Calculated properties

Formula, Space group, Method, Longitudinal velocity of sound [km s⁻¹], Transverse acoustic velocity [km s⁻¹], TD [K], expt.
cubic vanadium nitride, -, optB86b-vdW, 9.36, 5.11, 820, "Debye temperature 527 K (NaCl type, 298 K, diffraction, X-ray Debye-Waller factors)"
CoSb3, Im-3, PBE+D3, 4.79, 2.84, 329, "longitudinal speed of sound 4.59 km/s (skutterudite, 298 K, 99.5% dense), transverse speed of sound 2.64 km/s, Debye temperature 307 K (from the speed of sound)"
copper indium telluride, "I-42d, #122", rev-vdW-DF2, 3.46, 1.78, 188, "longitudinal speed of sound 3.52 km/s (at room temperature, by ultrasonic pulse-echo, on a polycrystal), transverse speed of sound 1.85 km/s (at room temperature, by ultrasonic pulse-echo, on a polycrystal), Debye temperature 191.4 K (low-temperature limit)"
ε-iron monosilicide, -, rev-vdW-DF2, 8.02, 4.73, 703, "Debye temperature 690 K (from elastic constants, ultrasonic elastic constants)"
zinc-blende AlAs, F-43m, r2SCAN+D4, 6.08, 3.48, 404, "longitudinal speed of sound 5.7 km/s (approximate, derived from GaAs/AlAs superlattice line frequencies with elastic model, along growth axis, Raman folded acoustic phonons), Debye temperature 416 K (single crystal)"
hcp zinc, -, DFT (PBE), 4.04, 2.30, 298, "longitudinal speed of sound 4170 m/s (298 K, rolled), transverse speed of sound 2421 m/s, or 2.421 km/s (293 K), Debye temperature 305 K (hcp)"
palladium, -, revPBE, 4.30, 1.95, 257, "longitudinal speed of sound 4540 m/s (fcc, 293 K), transverse speed of sound 1900 m/s (fcc), Debye temperature 275 K"
gallium arsenide, -, MS2, 5.01, 2.98, 345, "longitudinal speed of sound 5.24 km/s, transverse speed of sound 3.35 km/s (single crystal, 300 K, piezoelectrically active shear mode), Debye temperature 345 K"